Calculated properties

AlGaO₃ in R3̄ / GW (G₀W₀@PBE) / computed lowest direct band-gap energy E_dir: 6.473 eV; vs lab value: AlGaO3 (alloy, R-3c): band gap 6.45 eV (film, XPS energy-loss onset)
ordered Ge₀.₅Sn₀.₅Br₂ in P4/nmm / rVV10 / harmonic average of the effective mass of holes over crystal directions: 0.377 m_0
ZB InP / GFN1-xTB (tight binding) / V/N: 26.7 Å^3/atom; vs lab value: volume 25.03 Å³/atom (diffraction)
SrRuN₂ in P4/nmm / PET-MAD-S 1.6 (machine-learned potential) / ΔE_f: -0.27 eV/atom
ordered In₀.₅Ga₀.₅P₀.₅As₀.₅ in Pmm2, under biaxial strain of +0.75% in the (001) plane / DFT (LDA) (remark: without LO-TO splitting) / highest optical phonon frequency at Γ: 325 cm⁻¹
Sc₃TaO₇ in C222₁, under biaxial strain of -1% in the (001) plane / revTPSS / harmonic average of the effective mass of holes over crystal directions: 1.875 m_0
InAlO₃ in I4/mcm, cell parameters taken from YAlO₃ / DFT (PBE) (remark: without LO-TO splitting) / highest optical phonon frequency at Γ: 733 cm⁻¹
NiSi in P6₃/mmc / PW91 (remark: doubtful: it includes the strain energy of another functional's geometry) / relative energy E_rel (reference: Pmmn structure): 25.78 meV per atom